Task: estimate the r²SCAN result for Ba1 Mg2 O3 in #71.
Answer: shear modulus of elasticity 68 GPa and Young modulus 171 GPa

Task: estimate the r²SCAN result for La7B in Pmm2.
Answer: cell volume per atom 34.8 Å3/atom

Task: estimate the r²SCAN+rVV10 result for Fe2 Mg2 Se5 in #12.
Answer: maximum atomic magnetic moment μ_max 3.56 μ_B, magnetisation μ0M 0.00 T, absolute DOS spin polarization at EF 0.00 % and energetic preference for ferromagnetism over the lowest-lying alternative ordering -379 meV per magnetic atom

Q: What does r²SCANh give for Tm2S3 (dithulium trisulfide) in #193 (remark: 4f moments left out)?
A: The net magnetization is 0.00 μB per atom.

Task: estimate the r²SCAN result for Co1 N2 Ti1 in #156.
Answer: ρ_calc 5.54 g/cm³, energy above the lowest-energy combination of other phases 122 meV/atom, cohesive energy (E_coh) 5.62 eV atom⁻¹ and D(EF) 0.15 per eV per atom

Q: What does r²SCAN+U give for Mg1 O6 Pd1 V2 in #1?
A: The formation energy from the elements is -2.19 eV atom⁻¹.

Task: estimate the PBEsol+DMFT at 600 K with J = 0.2 eV result for Ba1 K1 Mo1 Nb1 O6 in #70 (j: 0.2, double counting: following, bands: pbesol, kelvin: 600).
Answer: DMFT magnetic-ion character of the band-edge states (lesser of the two edge values, 0 if there is no gap or a broad band defines it) 0.00 %

Task: estimate the HSE result for Li9MnF10 in Cmmm.
Answer: maximum atomic magnetic moment μ_max 4.36 μ_B and magnetisation μ0M 0.00 T

Task: estimate the r²SCAN result for Cu1 O1 Sc1 in #2 (spin polarization neglected).
Answer: ρ_calc 5.28 g/cm³, cohesive energy (E_coh) 5.75 eV atom⁻¹ and D(EF) 0.225 per eV per atom

Task: estimate the r²SCAN result for MgHg2CoTe4 in I-42m.
Answer: theoretical VBM–CBM gap 0.95 eV

Task: estimate the r²SCAN result for Cu5 Nb1 O25 Ta4 Ti5 in #4.
Answer: ρ_calc 5.37 g/cm³, energy above the lowest-energy combination of other phases 44 meV/atom and cohesive energy (E_coh) 6.44 eV atom⁻¹

Task: estimate the r²SCANh result for MgAl2S4 (magnesium thioaluminate) in #33.
Answer: theoretical direct band gap 4.67 eV, ρ_calc 2.24 g/cm³ and energy above the lowest-energy combination of other phases 11 meV/atom
As measured, MgAl2S4 (Pnma) has a band gap of 4.33 eV (single crystal, 13 K, optical absorption).

Q: What does r²SCAN+rVV10 give for Ag3 Nb1 S5 Zr1 in #99?
A: The ρ_calc is 5.97 g/cm³, the energy above the lowest-energy combination of other phases is 245 meV/atom, the cohesive energy (E_coh) is 4.47 eV atom⁻¹ and the D(EF) is 0.13 per eV per atom.

Q: What does r²SCAN give for Bi2 Fe2 O7 (310) in #46?
A: The E_surf is 0.89 J/m^2.

Q: What does r²SCAN give for Si1 Sn5 in #2?
A: The theoretical VBM–CBM gap is 0.00 eV.

Task: estimate the r²SCAN+rVV10 result for Mo2S5 (dimolybdenum pentasulfide) in #15.
Answer: ρ_calc 4.59 g/cm³, energy above the lowest-energy combination of other phases 372 meV/atom, cohesive energy (E_coh) 4.39 eV atom⁻¹ and D(EF) 0.46 per eV per atom